First-principles data

* ordered GeS0.5Se0.5, nanosheet: PET-MAD-S 1.6 (machine-learned potential) (remark: doubtful: it relaxed to a cell whose proportions differ from the given one's by over 8%) lowest Γ-point phonon frequency excluding acoustic modes (imaginary reported as negative) 41.64 cm-1
* β-silicon carbide, under an applied pressure of 6 GPa: GFN1-xTB (tight binding) average volume per atom 11.0 Å³ per atom [expt.: SiC (F-43m) at ambient pressure: volume = 10.35 Å³/atom (diffraction)]